Simulation summary

We ran PBEsol on NiPd3O4 [Fmmm] and found that its incompressibility is 189 GPa.
We ran HISS on K2TeS3 [Cc] and found that its calculated smallest direct gap is 3.637 eV.
We ran r2SCAN+D3(BJ) on RbGaSbH [P3m1] and found that its softest optical mode frequency at q = 0 (negative if unstable) is 77.14 cm-1.
We ran HSE06 on TiNiCuSi2 [I-4m2] (in the ZrNiCuSi2 lattice) and found that its softest optical mode frequency at q = 0 (negative if unstable) is 143.5 cm-1.
We ran r2SCAN on Ga3AlBAs5 [Imm2] and found that its calculated smallest direct gap is 0.829 eV.
When BeCu2SnTe4 [I-4] is calculated with MACE-MPA-0 (machine-learned potential), the mean atomic volume is 27.8 Å³ per atom.
When ThSe2Cl2 [C2/m] ((001) biaxial strain, ε = +3%) is calculated with MACE-MPA-0+D3(BJ) (machine-learned potential), the mean atomic volume is 29.8 Å³ per atom.
We ran MS1 on SrRu2S4O2 [C2] ((001) in-plane biaxial strain of +2%, no out-of-plane cell relaxation) and found that its DOS within ~0.2 eV of EF is 0.470 states/eV per atom.
When WSTe [P-3m1] ((0001) biaxial strain, ε = +0.8%) is calculated with LDA+SOC, the calculated smallest direct gap is 1.172 eV.
When ZrTiBSe [P-6m2] is calculated with MACE-MPA-0 (machine-learned potential), the mean atomic volume is 16.2 Å³ per atom.
We ran PET-OMat-S (machine-learned potential) on ZrZnGa [F-43m] and found that its vL (polycrystal) is 4.869 km/s, its S-wave velocity of the polycrystalline material is 2.485 km/s and its elastic Debye temperature θD is 310.1 K.
When Cd2Hg2ZnSe5 [Cm] ((001) biaxial strain, ε = -0.75%) is calculated with r2SCAN+SOC, the calculated smallest direct gap is 0.277 eV.
When SrRuO3 [I4/mcm] (under uniaxial strain of +1% in the [001] direction) is calculated with PBEsol, the mean atomic volume is 11.9 Å³ per atom. In experiments on unstrained SrRuO3 (Pnma), the volume is 12.08 Å³/atom (diffraction).
When SiGe3N4O2 [P1] is calculated with r2SCAN, the electron effective mass m* is 0.37 m0.
We ran r2SCAN on InGaAlAs3 [P3m1] and found that its mean atomic volume is 24.6 Å³ per atom.
When LaAgSe2 [P2/m] is calculated with PET-OMat-S (machine-learned potential) (remark: without LO-TO splitting), the highest-frequency Γ mode without LO–TO splitting is 170 cm-1.
We ran PET-OMat-S (machine-learned potential) on Ga2AlAsSb2 [I-4m2] and found that its incompressibility is 56 GPa.
When WSi2C3 [P6_3mc] is calculated with HSE06, the DOS within ~0.4 eV of EF is 0.220 states/eV per atom.
When Mg2YAu2 [I4/mmm] is calculated with MACE-MPA-0 (machine-learned potential), the mean atomic volume is 21.7 Å³ per atom.
When In2B2P3Sb [R3m] is calculated with PBEsol, the formation enthalpy is 0.14 eV/atom.
When Li2SrSnTeSe3 [Cm] is calculated with PBEsol, the vL (polycrystal) is 3.298 km/s, the S-wave velocity of the polycrystalline material is 1.792 km/s and the elastic Debye temperature θD is 200.6 K.
We ran MACE-MPA-0 (machine-learned potential) on ScZnGaIn [Pmmm] and found that its incompressibility is 70 GPa.
We ran vdW-DF-cx on SrLaAsS [R3m] and found that its calculated smallest direct gap is 0.871 eV.
When Co3AlNi2 [P3m1] is calculated with PBEsol+SOC, the calculated band gap is 0.00 eV.